In experiments on CdGa2S4 (I-4), the highest zone-centre phonon is 367 cm⁻¹ (infrared reflectivity). At the DFT (PBEsol) level, cadmium thiogallate (CdGa₂S₄) (remark: without LO-TO splitting) shows a highest zone-center phonon frequency of 359 cm⁻¹. As measured, ZnSe (F-43m) has a band gap of 2.58 eV (298 K, direct). According to HSE06@PBE, zinc-blende ZnSe (F-43m) has a calculated band gap of 2.39 eV. In the lab, YS (Fm-3m) shows a volume of 20.65 Å³/atom (diffraction). At the DFT (PBE) level, rock-salt yttrium monosulfide (Fm3̄m, No. 225) shows a volume of 21.1 Å³ per atom. At the GLLB-SC level, aluminum nitride shows a hole mass (harmonic mean over directions) of 0.728 m_e. At the revPBE level, Sc3PbSe4 (Pm-3m) (remark: doubtful: it includes the strain energy of another functional's geometry) shows an energy of mixing from ScSe and PbSe in the Fm-3m structure of 166.7 meV/atom. When KTaO3 (Pm-3m) at ambient pressure is measured, the thermal conductivity is 13.4 W/(m K) (300 K, 3-omega). According to DFT (PBEsol), KTaO3 (Pm-3m) (at 15 GPa) (remark: doubtful) has a mean lattice thermal conductivity at 300 K of 18.75 W/(m K) and a mean lattice thermal conductivity at 300 K with a single isotope of each element of 18.84 W/(m K). According to GFN1-xTB (tight binding), fcc Ir (Fm-3m) (+1.8% shear strain between [001] and [110]) has an energy relative to the unstrained cell of 2.201 meV/atom and a shear stress of 2.398 GPa. According to DFT (PBEsol), ordered Cd₀.₅Zn₀.₅S (P3m1, No. 156) has a hole mass (harmonic mean over directions) of 0.383 m_e, a shear modulus (Hill average) of 23.02 GPa, a Young's modulus (Hill average) of 62.09 GPa, an elastic constant C11 of 96.33 GPa and an elastic constant C12 of 52.98 GPa. According to DFT (PBEsol), CsCl-type AuMg has an elastic Debye temperature of 224.4 K. At the r2SCAN meta-GGA level, SrCd (Pm-3m) shows an elastic constant C44 of 21.52 GPa, a Drude plasma energy (mean over directions) of 5.193 eV, a resistivity times mean free path, ρλ (mean over directions) of 13.81 10⁻¹⁶ Ω m², a Poisson's ratio (Hill average) of 0.243, a longitudinal speed of sound in a polycrystal of 3.131 km/s and a transverse speed of sound in a polycrystal of 1.824 km/s. Experiment gives Cu2O (Pn-3m) a band gap of 2.1 eV (direct). According to r2SCAN meta-GGA, cuprite (cuprous oxide) has a calculated smallest direct gap of 0.824 eV. According to r2SCAN meta-GGA, hexagonal sodium antimonide (P6₃/mmc, No. 194) has a mean electron effective mass of 0.12 electron masses. In the lab, LiCl (Fm-3m) at ambient pressure shows a volume of 17.00 Å³/atom (diffraction). At the PET-OMAD-S (machine-learned potential) level, rock-salt lithium chloride (P = 7.5 GPa) shows a volume of 14.0 Å³ per atom. According to DFT (PBE), ordered SrTe₀.₅Se₀.₅ (P4/mmm, No. 123) has a shear modulus (Hill average) of 23.08 GPa, a Young's modulus (Hill average) of 57.04 GPa, a highest zone-centre vibration of the computed cell of 144.2 cm⁻¹, an energy of mixing from SrSe and SrTe in the Fm-3m structure of 38.35 meV/atom, a Poisson's ratio (Hill average) of 0.235 and a longitudinal speed of sound in a polycrystal of 3.823 km/s. In the lab, unstrained Ba2NH (R-3m) shows a volume of 23.97 Å³/atom (293 K, diffraction). At the RPBE level, barium nitride hydride (R3̄m, No. 166) ((0001) in-plane biaxial strain of +1%) shows a volume of 25.9 Å³ per atom. According to DFT (PBEsol), Sc3AlN4 (Pm-3m) has a density of 4.280 g/cm³, a mean distance to the nearest neighbour of 2.194 Å, a lattice constant a of 4.389 Å, a mean distance from Sc to its 6 nearest neighbours of 2.194 Å and a mean distance from Al to its 6 nearest neighbours of 2.194 Å.